{"compound": "CdMgZn2Te4", "space_group": "No. 6", "method": "DFT (PBEsol)", "average volume per atom [Å³ per atom]": 31}
{"compound": "fcc calcium metal", "space_group": "No. 225", "method": "PBEsol+D3(BJ)", "average volume per atom [Å³ per atom]": 38, "observed": "volume 43.63 Å³/atom (299 K, diffraction)"}